cubic Ta4Co7Si6 (No. 229) by PBE → ρ 9.98 g/cm^3, E_compound − E_competing phases 126 meV/atom, cohesive energy Ec 6.13 eV per atom, electronic density of states at the Fermi level N(EF) 0.80 per eV per atom
tetragonal Cs2PdBr5 (No. 139) by HSEsol → theoretical energy band gap 1.8 eV
PbVO3 (P4mm) by r2SCAN+U+rVV10 → theoretical energy band gap 1.5 eV
tetragonal Ni8As (No. 139) by PBE → rigidity modulus 71 GPa, Young modulus 190 GPa
Zn3As2 (Aea2) by HSE06 with spin-orbit coupling → ΔEg (smallest vertical gap minus band gap, HSE06 with SOC) 0.00 eV, HSE06 band gap reduction due to spin-orbit coupling 0.09 eV
orthorhombic K3CoO2(O2) (No. 51) by r2SCAN+U → ρ 2.57 g/cm^3, E_compound − E_competing phases 206 meV/atom, electronic density of states at the Fermi level N(EF) 0.14 per eV per atom
hexagonal TaV3B6C2 (No. 191) by r2SCAN → formation energy from the elements -0.4 eV per atom
tetragonal Na2Ba2SnO5 (No. 123) by HSE06 → theoretical energy band gap 3.3 eV
cubic Sc3SnB (No. 221) by r2SCAN → formation energy from the elements -0.7 eV per atom
trigonal Cu3Zn(OH)6Cl2 (No. 164) by PBEsol → largest hopping integral in the frontier d bands 0.077 eV, spread in frontier d-orbital energies εd 0.00 eV, W (frontier d band) 0.80 eV, number of dimensions spanned by the strong hopping paths 2
trigonal cesium hexafluorohafnate (No. 164) by HSE06 → net magnetic moment μ 0.0 Bohr magnetons per atom
orthorhombic arsenic trioxide (No. 43) by r2SCAN+rVV10 → net magnetic moment μ 0.0 Bohr magnetons per atom
tetragonal RbCrF3 perovskite (No. 140) by r2SCAN+U → theoretical energy band gap 2.1 eV
cubic Rb2CuFeCl6 (No. 225) by r2SCAN+U+rVV10 → cell volume per atom 23 Å3/atom
trigonal Cs3Lu2I9 (No. 164) by PBE → cell volume per atom 48 Å3/atom
orthorhombic copper(II) chromate (No. 63) by r2SCANh → cell volume per atom 12 Å3/atom
hexagonal Lu2Tl (No. 194) by r2SCAN → ρ 11.81 g/cm^3, E_compound − E_competing phases 34 meV/atom, cohesive energy Ec 3.87 eV per atom, electronic density of states at the Fermi level N(EF) 0.84 per eV per atom
GdPd3 (Pm-3m), pH: 1 by a Pourbaix diagram (r2SCAN, with tabulated energies of ions and oxides) → ΔG_pbx (pH 1, 0.6 V) 1.36 eV per atom, atomic fraction lost to dissolution or gas evolution at pH 1 and 0.6 V (excluding O and H) 25 %, V(O-containing solid products)/V(parent) at pH 1, E = 0.6 V 0.0
tetragonal GdBi2O4I (No. 123) by r2SCAN+rVV10 → cell volume per atom 18 Å3/atom; vs experiment: volume = 18.45 Å³/atom (diffraction)
hexagonal CaCo2 (No. 194) by r2SCAN → theoretical energy band gap 0.0 eV
tetragonal MnInAs (No. 129) by r2SCAN → ρ 5.71 g/cm^3, cohesive energy Ec 3.05 eV per atom, electronic density of states at the Fermi level N(EF) 0.20 per eV per atom
orthorhombic lithium thioantimonate (No. 31) by DD-r2SCANH with spin-orbit coupling → theoretical energy band gap 4.3 eV
monoclinic Cs3Rb4Ba2Ni (No. 12) by r2SCAN → ρ 2.09 g/cm^3, E_compound − E_competing phases 44 meV/atom, cohesive energy Ec 1.33 eV per atom, electronic density of states at the Fermi level N(EF) 0.82 per eV per atom
monoclinic RbAg3Te2 (No. 12) by r2SCAN+rVV10 → cell volume per atom 28 Å3/atom; vs experiment: volume = 28.47 Å³/atom (diffraction)